Computed values

When Mo4S3Se5 (P3m1) (-1.6% biaxial strain in the (0001) plane) is calculated with PBE+D3(BJ), the computed band gap is 0.50 eV.

When zinc-blende AlAs (biaxial ε$_∥$ = -0.5%, (001) plane) is calculated with CHGNet 0.3.0 (machine-learned potential), the volume is 23.5 Å³/atom. As measured, unstrained AlAs (F-43m) has a volume of 22.67 Å³/atom (diffraction).

We ran revPBE on WMoN2 (P3m1) and found that its lowest optical phonon at the zone centre (negative if imaginary) is 91.40 cm⁻¹.

We ran GGA-PBE on Co3 Ge1 Hf3 Si2 (P$\bar{6}$2m) (constrained to the Ti$_3$Co$_3$GeSi$_2$ lattice) and found that its mean distance to the nearest neighbour is 2.432 Å and its mean distance from the Hf site to its 7 nearest neighbours is 2.638 Å.

We ran optB88-vdW on C5 Ge2 Sn5 (P3m1) (at a pressure of 1 GPa) and found that its density of states within about 0.4 eV of the Fermi level is 0.288 states/eV per atom.

When W (Im-3m) is calculated with r²SCAN, the bulk modulus is 320 GPa. Experimentally, it has a bulk modulus of 323 GPa (bcc).

When Si (C2/m) (biaxial ε$_∥$ = -0.8%, (001) plane) is calculated with GGA-PBEsol, the volume is 20.7 Å³/atom. As measured, unstrained Si (Fd-3m) has a volume of 20.02 Å³/atom (298 K, diffraction).

We ran MACE-MPA-0 (machine-learned potential) on Ir1 O4 Ru1 (Cmmm) and found that its shear modulus (Hill average) is 83.53 GPa, its Young's modulus (Hill average) is 225.8 GPa, its Poisson's ratio (Hill average) is 0.352, its longitudinal speed of sound in a polycrystal is 6.383 km/s, its transverse speed of sound in a polycrystal is 3.051 km/s and its elastic Debye temperature is 459.1 K.

When CuAu-I GaAlAs$_2$ is calculated with GFN1-xTB (tight binding), the volume is 22.8 Å³/atom.

We ran GGA-PBEsol on Cu1 Pt7 (Fm$\bar{3}$m) and found that its lattice constant a is 7.768 Å, its density is 20.25 g/cm³, its mean distance to the nearest neighbour is 2.746 Å, its shortest distance from Pt to its first shell of neighbours is 2.746 Å and its longest distance from Pt to its first shell of neighbours is 2.746 Å. Experiment gives it a = 7.789 Å (kitagohaite, Ca7Ge type, powder XRD) and a density of 19.958 g/cm³ (kitagohaite, Ca7Ge type, calculated from X-ray cell).

We ran GGA-PBEsol on Na4 O3 Sn1 (Cc) (-2.4% (100) biaxial strain, out-of-plane dimension fixed) and found that its hole mass (harmonic mean over directions) is 1.935 m_e, its energy relative to the unstrained cell is 5.824 meV/atom and its mean in-plane stress, positive in tension is -2.272 GPa.

We ran MACE-MPA-0 (machine-learned potential) on ReO3 (P6322) (-1.5% biaxial strain in the (0001) plane) and found that its energy relative to the unstrained cell is 4.255 meV/atom and its mean in-plane stress, positive in tension is -3.805 GPa.

When Cs1 O8 P2 Sb1 (P$\bar{3}$) (uniaxial ε_[0001] = +1.6%, ε$_⊥$ = 0) is calculated with GGA-PBEsol, the lowest optical phonon at the zone centre (negative if imaginary) is 48.66 cm⁻¹, the mean electronic relative permittivity is 2.795, the long-wavelength refractive index (mean over directions) is 1.672 and the birefringence (extraordinary less ordinary index) is 0.002.

When Cl1 Cu1 In1 P1 (I2$_1$2$_1$2$_1$) is calculated with GGA-PBEsol, the volume is 22.6 Å³/atom.

When Ge2 N8 Si3 Sn1 (Pm) is calculated with GGA-PBEsol, the mean electron effective mass is 0.37 m_e.

When Ga1 O7 Sc1 Si2 (C2) is calculated with mBJ, the computed band gap is 5.86 eV.

When a free-standing 2D crystal of Bi2 S3 is calculated with DFT-LDA, the computed band gap is 0.97 eV.

When ScTaO4 (Cmmm) is calculated with GGA-PBE (remark: doubtful: it includes the strain energy of another functional's geometry), the formation energy is -3.13 eV/atom.

When Mg3 S2 Se2 Zn1 (P3m1) is calculated with GGA-PBEsol, the volume is 23.4 Å³/atom.

When Bi4 P1 (I4/mmm) is calculated with PBE+D3, the formation energy is 0.26 eV/atom.

When Cd1 Cs1 F6 Mn1 (Imma) is calculated with PBE+U, the volume is 18.3 Å³/atom.

We ran SevenNet-l3i5 (machine-learned potential) on Mg4 O8 Si1 Ti1 (P3m1) (remark: without LO-TO splitting) and found that its highest zone-center phonon frequency is 888 cm-1.

When O3 Pb1 Zr1 (Pm$\bar{3}$m) (at a pressure of 5 GPa) is calculated with BLYP, the shear modulus (Hill average) is 80.36 GPa, the Young's modulus (Hill average) is 207.9 GPa, the elastic constant C11 is 311.1 GPa, the elastic constant C12 is 96.66 GPa and the elastic constant C44 is 66.18 GPa. In the lab, O3 Pb1 Zr1 (cubic perovskite, Pm-3m) at ambient pressure shows a C11 of 180 GPa (single crystal, paraelectric phase, just above Tc, slightly clamped, Brillouin light scattering) and a C44 of 62.6 GPa (single crystal, paraelectric phase, close to the antiferroelectric transition temperature, Brillouin light scattering).

We ran PBE0@PBE on Se7 Te1 W4 (P3m1) (biaxial ε$_∥$ = +3%, (0001) plane) and found that its computed smallest direct gap is 2.027 eV.